compound  space group  case  functional  remark  result  expt.
DyCrSe<sub>3</sub>  Pnma  -  HSE  4f levels left out  computed bandgap energy 0.6 eV  -
ThAl3  P63/mmc  -  r²SCAN  -  mass per unit volume 6.12 g/cm³; energy above the lowest-energy combination of other phases -36 meV atom⁻¹; cohesion energy 4.61 eV/atom; DOS(E<sub>F</sub>) 0.55 per eV per atom  density = 6.141 g/cm³ (X-ray density)
LiCaP  Pnma  -  optB86b-vdW  -  mean atomic volume 19 Å^3/atom  -
Y<sub>4</sub>P<sub>3</sub>Se  I4/mmm  -  r²SCAN  -  formation energy -2.0 eV/atom  -
orthorhombic Ni<sub>4</sub>B<sub>3</sub>  -  -  r²SCAN  -  mass per unit volume 7.72 g/cm³; energy above the lowest-energy combination of other phases -19 meV atom⁻¹; cohesion energy 5.59 eV/atom; DOS(E<sub>F</sub>) 0.39 per eV per atom  density = 7.55 g/cm³ (o-Ni4B3, orthorhombic)
Rb3GeSe3  C2/c  (11-1) surface  r²SCAN+rVV10  may be polar  surface energy γ 0.4 J m-2  -
Hg7Cd24AuTe32  P-43m  -  r²SCAN+rVV10  -  B<sub>0</sub> 43 GPa  -
ErNiSi  Pnma  -  r²SCAN  -  shear modulus 71 GPa; modulus of elasticity 179 GPa  -
K<sub>2</sub>SiSe<sub>4</sub>  C2/m  -  r²SCAN+rVV10  -  formation energy -1.0 eV/atom  -
Ca7MgF16  Fm-3m  (111) surface  r²SCAN  -  surface energy γ 0.5 J m-2  -
ordered In<sub>0.5</sub>Al<sub>0.5</sub>N  Pna2<sub>1</sub>  Cd<sub>In</sub> defect  the study of a defect in HSE06 (with r²SCAN's lattice and size correction)  -  HSE06 defect acceptor level above the VBM 0.74 eV; HSE06 depth of the defect's deepest level from the nearer band edge 0.74 eV  -
rock-salt indium antimonide  -  -  r²SCAN+rVV10  -  shear modulus 20 GPa; modulus of elasticity 54 GPa  InSb (F-43m): shear modulus = 23 GPa (isotropic average); InSb (zincblende, F-43m): Young's modulus = 61.9 GPa (isotropic polycrystal average)
MnVO<sub>4</sub>  Imma  start: r²SCAN  spin-polarised G₀W₀@r²SCAN  -  lowest empty d level relative to the conduction band minimum (G0W0 on top of r²SCAN) 0.00 eV  -
realgar (tetraarsenic tetrasulfide)  -  Ge<sub>As</sub> defect  the study of a defect (r²SCAN+rVV10, along one configuration coordinate)  -  defect luminescence FWHM at 300 K 0.24 eV; Huang–Rhys parameter S of the defect center 8.0  -
Ga<sub>2</sub>TeSe<sub>2</sub>  Cc  -  r²SCAN+rVV10  -  mean atomic volume 27 Å^3/atom  Ga2TeSe2 (I41md): volume = 28.26 Å³/atom (diffraction)
SrMg9Ag3  C2/m  (11-1) surface  r²SCAN  -  surface energy γ 0.8 J m-2  -